hexagonal diamond Si in P63/mmc (at 4 GPa) was studied in Tersoff (force field), where its atomic volume equals 19.3 Å3/atom. Measurements on Si (Fd-3m) at ambient pressure find a volume of 20.02 Å³/atom (diffraction).
Within DFT-PBE, 4H-metallic silver in P63/mmc (-3% biaxial strain in the (0001) plane) is found to have an atomic volume of 17.2 Å3/atom. As measured, unstrained Ag (P63/mmc) has a volume of 18.04 Å³/atom (diffraction).
Within DFT-PBEsol, TiMoC in P3m1 is found to have an atomic volume of 12.3 Å3/atom.
3R-CaSi2 in R-3m (-2.4% uniaxial strain along [1-100]) was studied in PET-OMat-S (machine-learned potential), where its atomic volume equals 22.3 Å3/atom. In experiments on unstrained CaSi2 (P-3m1), the volume is 22.25 Å³/atom (diffraction).
BaAlGeH in P3m1 was studied in DFT-PBEsol, where its atomic volume equals 20.7 Å3/atom. Experiment gives it a volume of 21.32 Å³/atom (300 K, diffraction).
BP in P63/mmc was studied in DFT-PBEsol, where its atomic volume equals 10.1 Å3/atom. Experiment gives BP (F-43m) a volume of 11.68 Å³/atom (diffraction).
Pd (palladium) (at 8 GPa) was studied in MEAM (force field), where its atomic volume equals 14.2 Å3/atom. When Pd (Fm-3m) at ambient pressure is measured, the volume is 14.75 Å³/atom (diffraction).
Y3CuAu2 in P-3m1 was studied in PET-OMAD-S (machine-learned potential), where its atomic volume equals 21.7 Å3/atom.
GaCu in P3m1 was studied in DFT-PBEsol, where its atomic volume equals 13.8 Å3/atom.
Within SevenNet-l3i5 (machine-learned potential), HfPtSi in F-43m (+0.75% biaxial strain in the (111) plane) is found to have an atomic volume of 19.0 Å3/atom. As measured, unstrained HfPtSi (Pnma) has a volume of 15.91 Å³/atom (diffraction).
TaNbN2 in P-6m2 was studied in MACE-MPA-0 (machine-learned potential), where its atomic volume equals 10.9 Å3/atom.
rock-salt ScN in Fm-3m (+2% uniaxial strain along [001]) was studied in PET-OMAD-S (machine-learned potential), where its atomic volume equals 11.3 Å3/atom. As measured, unstrained ScN (Fm-3m) has a volume of 10.94 Å³/atom (diffraction).
Within PET-OMAD-S (machine-learned potential), RbNaBr2 in P4/mmm is found to have an atomic volume of 34.4 Å3/atom.
CuAl in P213 was studied in DFT-PBEsol, where its atomic volume equals 13.3 Å3/atom. Experimentally, CuAl (C2/m) has a volume of 14.03 Å³/atom (diffraction).
Within PET-MAD-S 1.6 (machine-learned potential), GaAl2NP2 in P3m1 is found to have an atomic volume of 16.9 Å3/atom.
Within DFT-PBE, rhombohedral barium metatitanate is found to have an atomic volume of 13.7 Å3/atom. Measurements on it find a volume of 12.83 Å³/atom (diffraction).
MoCoAgCu in F-43m was studied in DFT-PBEsol, where its atomic volume equals 13.2 Å3/atom.
Within PET-OMAD-S (machine-learned potential), Co2ZrSi2 in I4/mmm (at 10 GPa) is found to have an atomic volume of 12.5 Å3/atom.
TiAgCu2 in I-4m2 was studied in DFT-PBEsol, where its atomic volume equals 13.9 Å3/atom.
Within vdW-DF-C09, matlockite-type SrFCl is found to have an atomic volume of 19.0 Å3/atom. Experiment gives it a volume of 19.74 Å³/atom (diffraction).
NaCl-type hafnium monoboride was studied in BLYP, where its atomic volume equals 14.6 Å3/atom.
zinc-blende InP in F-43m (-3% uniaxial strain along [001]) was studied in SCAN, where its atomic volume equals 25.2 Å3/atom. Measurements on unstrained InP (F-43m) find a volume of 25.41 Å³/atom (diffraction).
GaAlSb2 in P-4m2 (+2.4% biaxial strain in the (001) plane) was studied in PBEsol+D3(BJ), where its atomic volume equals 28.7 Å3/atom.
Within DFT-r2SCAN, LaAuGe in P63mc (at 1 GPa) is found to have an atomic volume of 23.6 Å3/atom. Experiment gives LaAuGe (P63mc) at ambient pressure a volume of 23.45 Å³/atom (diffraction).
alpha-Sn in Fd-3m was studied in SevenNet-l3i5 (machine-learned potential), where its atomic volume equals 36.8 Å3/atom. Measurements on Sn (Fd-3m) find a volume of 34.19 Å³/atom (diffraction).
Within WC, ZrWC in P3m1 is found to have an atomic volume of 14.2 Å3/atom.
Within DFT-PBEsol, AlGaP2 in P-4m2 is found to have an atomic volume of 20.3 Å3/atom.
Zr2TiC3 in P-3m1 was studied in DFT-PBEsol, where its atomic volume equals 11.8 Å3/atom.
Within PW91, perovskite potassium zinc trifluoride (at 6 GPa) is found to have an atomic volume of 12.9 Å3/atom. As measured, KZnF3 (Pm-3m) at ambient pressure has a volume of 13.29 Å³/atom (diffraction).
wurtzite boron nitride (-1.2% biaxial strain in the (10-10) plane) was studied in DFT-r2SCAN, where its atomic volume equals 5.8 Å3/atom. Experimentally, unstrained BN (F-43m) has a volume of 5.91 Å³/atom (diffraction).
Within PET-MAD-S 1.6 (machine-learned potential), LaCu2Si2 in I4/mmm is found to have an atomic volume of 16.9 Å3/atom.
Within DFT-PBE, HfNbC2 in R-3m is found to have an atomic volume of 11.9 Å3/atom.